Calculated properties

RuSe₂ (ruthenium diselenide) (C2/m), under +2.4% shear between [001] and [010] by rVV10 (remark: without LO-TO splitting) → highest zone-center phonon 298 cm⁻¹
Ti₅Pd (Cmmm), under uniaxial strain of +3% in the [100] direction, other dimensions fixed by r²SCAN → density of states within about 0.2 eV of the Fermi level 1.363 states/eV per atom, energy relative to the unstrained cell 8.981 meV/atom, uniaxial stress, positive in tension 5.416 GPa
Zr₂PtH₂ (I4/mmm) by SevenNet-0 (machine-learned potential) → bulk modulus 151 GPa
Ti3CO8 (P1) by SevenNet-0 (machine-learned potential) (remark: doubtful: the cell is unstable against strain in DFT) → bulk modulus 29 GPa
TiMo₃S₆Te₂ (P3m1), biaxially strained by +3% in the (0001) plane by r²SCAN+D3(BJ) → density of states within about 0.4 eV of the Fermi level 0.227 states/eV per atom, energy relative to the unstrained cell 24.37 meV/atom, mean in-plane stress, positive in tension 6.189 GPa
LuRuIrGa₂ (I-4m2) by HSE → lowest optical phonon at the zone centre (negative if imaginary) 40.16 cm⁻¹
Na₂MgHgF₆ (R3) by SCAN+rVV10 → calculated smallest direct gap 3.539 eV
hexagonal Mn3Sn (P63/mmc) by r²SCAN → density of states within about 0.2 eV of the Fermi level 0.790 states/eV per atom, spin polarisation near the Fermi level -52.90 %, largest spin moment on one atom 3.831 μB; vs experiment: ordered moment 2.54 μB (single crystal, for Mn, single-crystal neutron diffraction at 300 K)